* U₂Pt₂In (P4/mbm), (100) facet, 11.5 Å film: LDA (remark: not the ground state) net magnetic moment 0.84 μB per atom
* ordered In₀.₅Al₀.₅P (I4̄2d), (110) facet, 6.0 Å film: N12 ionization potential 5.38 eV
* MnAu₃ (I4/mmm), (100) facet, 4.0 Å film: LDA density of states within about 0.2 eV of the Fermi level 0.459 states/eV per atom, spin polarisation near the Fermi level -30.06 %, largest spin moment on one atom 4.269 μB
* Ba₂Rh₅Ge₄ (Fmmm): BEEF-vdW density of states within about 0.4 eV of the Fermi level 0.429 states/eV per atom
* Ca₂GaBi₄ (I4/mmm), neutral vacancy on the gallium sublattice, 28-atom cell, from the pure elements: SevenNet-0 (machine-learned potential) formation energy -0.10 eV
* 1T-ZrTe2 (P-3m1), Pb substituting for Zr, 5.56% Pb: rVV10 density of states within about 0.4 eV of the Fermi level 0.347 states/eV per atom
* ScPtNiGa (P6̄m2), (112̄0) facet, 6.2 Å film: HSE06 work function 4.14 eV
* YbCr₂Si₂ (I4/mmm), (100) facet, 7.4 Å film: PBEsol (remark: doubtful) surface energy 2.10 J/m²
* Sc₄HfAl₂ (R3̄m), (0001) facet, 21.8 Å film: optB88-vdW calculated band gap 0.00 eV
* SrSnZnSb₂ (Cmc2₁): PET-OMat-S (machine-learned potential) volume 30.0 Å³ per atom
* CdSnO₃ (Pnma), (100) facet, 11.2 Å film: r2SCAN ionization potential 6.65 eV
* Zr₂Nb₃Fe (R3̄m), ruthenium-on-iron substitution, 1 in 4: PBEsol substitution energy -0.76 eV
* ZrNbCGe (P3̄m1), (112̄0) facet, 6.5 Å film: HSE06 calculated band gap 0.00 eV
* SrGeV₂O₈ (P3̄), neutral germanium-on-vanadium antisite defect, 36-atom cell, from the pure elements: r2SCAN formation energy 5.57 eV
* La2Ru2Ir2AsP3 (C2): PBEsol formation energy -0.98 eV per atom
* Sr₂SnO₄ (P4₂/ncm), lead-on-tin substitution, 1 in 4: HISS calculated widest gap near the Fermi level 4.709 eV, calculated gap between filled and empty levels 4.709 eV [measured: undoped Sr2SnO4 (Cmce): optical gap = 4.6 eV (roughly, at an unstated temperature, by optical absorption)]
* PtSeTe (C2/m), sulfur-on-selenium substitution (site 2 of 2), 1 in 12: r2SCAN+D3(BJ) density of states within about 0.4 eV of the Fermi level 0.303 states/eV per atom
* TaIr (Pmma), niobium-on-tantalum substitution (site 2 of 2), 8.33% Nb: PBEsol density of states within about 0.4 eV of the Fermi level 0.766 states/eV per atom
* Ni₅Si (P6̄2m), silver-on-nickel substitution (next to 9 Ni and 3 Si), 1 in 30: r2SCAN density of states within about 0.4 eV of the Fermi level 1.234 states/eV per atom
* Fe₃Co₂Pt₄ (C2/m), (100) facet, 7.9 Å film: EAM (force field) surface energy 2.65 J/m²
* Cr₈N (P4₂/mnm): PBEsol density of states within about 0.4 eV of the Fermi level 0.979 states/eV per atom, shear modulus (Hill average) 120.8 GPa, Young's modulus (Hill average) 317.3 GPa, elastic constant C11 433.7 GPa, elastic constant C12 236.9 GPa, elastic constant C13 179.5 GPa
* Sr₂Au₄Al₃Ge (P4̄m2), gallium-on-germanium substitution, 1 in 4: HSE06 density of states within about 0.4 eV of the Fermi level 0.350 states/eV per atom
* RuInO₄ (P2/c): HSEsol (remark: not the ground state) net magnetic moment 0.50 μB per atom
* LaAu₄Ga₃ (P4/mmm), aluminum-on-gallium substitution (5-fold site), 1 in 12: PBEsol density of states within about 0.4 eV of the Fermi level 0.437 states/eV per atom
* Sc₂AsS (R3̄m): r2SCAN volume 19.1 Å³ per atom
* ordered BiSe₀.₅S₁.₅ (Cm): rev-vdW-DF2 volume 24.8 Å³ per atom
* BaIrP (Cmce), (001) facet, 3.8 Å film: PET-MAD-S 1.6 (machine-learned potential) surface energy 1.37 J/m²
* Au₂Cu₃ (P4/m), platinum-on-gold substitution, 1 in 12: MACE-MPA-0 (machine-learned potential) substitution energy -0.32 eV
* TiRhSi (Pnma), (100) facet, 12.4 Å film: SCAN+rVV10 density of states within about 0.2 eV of the Fermi level 0.664 states/eV per atom
* Pb₃GeSi₁₄C₂ (Pm): r2SCAN formation energy 0.36 eV per atom
* B1 InSe, (001) facet, 11.6 Å film: TASK calculated band gap 0.00 eV [measured: bulk InSe (phase not stated): band gap = 1.3 eV (298 K, direct, bulk)]
* ordered LiBr₀.₅I₀.₅ (I4̄2d), (110) facet, 8.6 Å film: PBEsol ionization potential 6.73 eV